Calculated properties

With DFT (r2SCAN), we obtain for orthorhombic Al2 S5 Sn2 [Pna21] a theoretical density of 3.44 g/cm^3, an energy above the convex hull of competing phases of -9 meV atom⁻¹ and an atomization energy per atom of 4.09 eV atom⁻¹.
With r²SCAN+rVV10, we obtain for trigonal Ag1 Sb4 Te7 [P-3m1] a phonon mean-free-path at a normalised accumulated thermal conductivity of 0.5 at room temperature (Peierls–Boltzmann equation, r²SCAN) of 14.8 nm and a fractional four-phonon contribution to the inverse lifetime of heat-carrying phonons at room temperature from Boltzmann transport theory at the r2SCAN level of 8.6 %.
Calculations on Ac2S3 [R-3c] with Boltzmann equation in r²SCAN yield a fraction of the phonon thermal conductivity carried by interband tunneling at room temperature (r2SCAN BTE) of 3.29 %, a κL anisotropy (max/min) at room temperature from the r²SCAN phonon BTE of 1.14, a 300 K lattice thermal conductivity (LTC) in the lowest-κ direction from r2SCAN Boltzmann transport calculations of 3.12 W/mK, an average phonon linewidth-to-frequency ratio at room temperature from the Boltzmann transport equation with r2SCAN of 2.18 % and a κl,avg at room temperature (r²SCAN) of 3.41 W/mK.
With DFT (PBEsol), we obtain for orthorhombic Ca1 Ir1 Mg4 [Pmma] a bulk modulus B of 45 GPa.
With r²SCAN+U, we obtain for ZnNiGeO4 [P4122] (remark: without scattering by spins) a r2SCAN+U phonon thermal conductivity in the a direction at room temperature from Boltzmann transport theory of 20.62 W/mK, a r2SCAN+U phonon thermal conductivity in the b direction at room temperature from the Boltzmann transport equation of 20.62 W/mK, a phonon thermal conductivity in the c direction at room temperature from the BTE with r2SCAN+U force constants of 22.05 W/mK, a r2SCAN+U Boltzmann-transport lattice thermal conductivity κl along the highest-κ direction at room temperature of 22.05 W/mK and an average lattice thermal conductivity of the isotopically pure crystal at room temperature (BTE, r2SCAN+U) of 21.61 W/mK.
With revTPSS, we obtain for B2 NiGa [Pm-3m] a volume of 11.8 Å³/atom. As measured, it has a volume of 12.02 Å³/atom (diffraction).
With r²SCAN+rVV10, we obtain for rhombohedral Cs1 La1 Te2 [R-3m] a theoretical density of 5.10 g/cm^3, an energy above the convex hull of competing phases of -110 meV atom⁻¹ and an atomization energy per atom of 4.26 eV atom⁻¹.
Calculations on trigonal Ga1 O3 Si1 [P-31m] (wavelength: 248) with hybrid DFT (HSE06) yield a refractive index n at 248 nm from the HSE06 band structure of 1.93 and a HSE06 birefringence at 248 nm of 0.096.
With DFT (r2SCAN), we obtain for Gd2ZnTiO6 [P21/c] a bulk modulus B of 183 GPa.
Calculations on monoclinic O2 Zr5 [C2/c] with DFT (r2SCAN) yield a Drude plasma frequency calculated with r2SCAN of 1.99 eV, a r2SCAN resistivity of a square wire of width 8 nm at room temperature of 113.8 μΩ-cm, a ρph(77 K) from Ziman's formula with r2SCAN of 10.76 μΩ-cm, a τ_Drude (300 K, r2SCAN) of 15.5 fs, a r2SCAN relative temperature coefficient of the electron-phonon resistivity, d(ln ρ)/dT, at room temperature of 0.378 % per K and a r2SCAN electrical resistivity anisotropy ratio (max/min) of 1.77.
With DFT (r2SCAN), we obtain for low-temperature monoclinic BiPO4 a bulk modulus B of 108 GPa. Experimentally, it has a bulk modulus of 117 GPa (high-pressure powder X-ray diffraction).
Calculations on tetragonal Cu1 La1 Pd1 Si2 [I-4m2] with r²SCAN, from the optical spectrum yield a plasma frequency of the conduction electrons of 5.39 eV.